Formula & Symmetry & Case & Method & Remark & Result & observed \\
\hline
Cd5HgZn2S8 & P3m1 & on the lattice of Cd5HgZn2Se8 & r²SCAN & - & nearest-neighbor distance averaged over all atoms 2.575 Å; ⟨dNN⟩ (S site, 4-fold coordination) 2.612 Å & - \\
Ca6InGaO2 & Fm-3m & - & HSE & - & E_form -1.39 eV/atom & - \\
Al3P2As & P3m1 & - & DFT-LDA & - & frequency of the lowest Γ-point optical mode (negative values denote imaginary frequencies) 75.95 cm⁻¹ & - \\
La2Pd2O5 & P42/m & +1.5% shear strain between [001] and [110] & GGA-PBEsol & - & computed Eg^dir 1.377 eV & - \\
ordered Mo0.75W0.25Se3 & P-1 & - & PET-MAD-S 1.6 (machine-learned potential) & - & modulus of rigidity (Hill average) 45.18 GPa; Hill Young's modulus EH 109.0 GPa; Poisson's ratio (Voigt–Reuss–Hill average) 0.206; speed of sound (longitudinal, polycrystalline) 4.333 km s⁻¹; shear sound speed (polycrystalline) 2.637 km s⁻¹; θD^el 306.4 K & - \\
MgHfF6 & Fm-3m & - & RPA@r2SCAN & - & E_form -3.91 eV/atom & - \\
La2Si2O7 & C2/m & - & LDA+U & - & computed band gap Eg 4.47 eV & - \\
NaO3At & R3c & - & DFT-LDA & - & volume 14.2 Å³/atom & - \\
Ta2VC2Si & I4mm & - & MACE-MPA-0 (machine-learned potential) & - & frequency of the lowest Γ-point optical mode (negative values denote imaginary frequencies) 81.41 cm⁻¹ & - \\
B2 CoGa & - & - & TM & - & volume 11.5 Å³/atom & volume = 11.92 Å³/atom (diffraction) \\
MgZn3S3Se & P3m1 & - & r²SCAN & without LO-TO splitting & maximum zone-center phonon frequency (no LO-TO splitting) 382 cm⁻¹ & - \\
MgScNO & P4/mmm & - & PBEsol+D3(BJ)-ATM & - & volume 10.3 Å³/atom & - \\
BaMgBiF & P4/nmm & - & WC & - & computed Eg^dir 0.991 eV & band gap = 0.9 eV (LaOAgS-type (1111) tetragonal, powder, diffuse reflectance) \\
Zn2GeO4 & I-42m & on the lattice of Zn2SiO4 & GGA-PBEsol & - & total (electronic + ionic) dielectric constant 7.5 & unstrained Zn2GeO4 (R-3): static permittivity = 7.02 (polycrystal, infrared dispersion analysis) \\
HfTaAl2 & Cmmm & - & r²SCAN & without LO-TO splitting & maximum zone-center phonon frequency (no LO-TO splitting) 329 cm⁻¹ & - \\
high-temperature BaGeO3 & - & - & GGA-PBEsol & - & computed band gap Eg 3.67 eV & - \\
Ga6PAs5 & C222 & - & HLE17 & - & electron effective mass 0.05 m0 & - \\
MgCd2Zn2S5 & Imm2 & -1% biaxial strain in the (001) plane & HSE & - & longest center-to-vertex distance in the Cd coordination polyhedron 2.528 Å; perpendicular strain ε⊥ along the (001) normal 1.271 % & - \\
InAl5AsSb5 & P3m1 & +3% biaxial strain in the (11-20) plane & HSE & - & computed Eg^dir 0.807 eV; strain-induced change in total energy 18.73 meV per atom; mean in-plane stress (negative in compression) 3.320 GPa & - \\
stannite Cu2CdSnTe4 & - & - & HSE & - & volume 30.5 Å³/atom & - \\
NaAgF2 & P21/m & +2% uniaxial strain along [100] & evGW@r2SCAN & - & computed Eg^dir 4.924 eV & - \\
La2ScGa2 & Immm & - & GGA-PBEsol & - & speed of sound (longitudinal, polycrystalline) 3.763 km s⁻¹; shear sound speed (polycrystalline) 1.942 km s⁻¹; θD^el 219.8 K & - \\
ZnIn3SbTe4 & P1 & on the lattice of ZnIn3AsTe4 & GGA-PBEsol & without LO-TO splitting & maximum zone-center phonon frequency (no LO-TO splitting) 198 cm⁻¹ & - \\
KTlO2 & P63/mmc & - & r2SCAN+D3(BJ)-ATM & - & E_form -1.22 eV/atom & - \\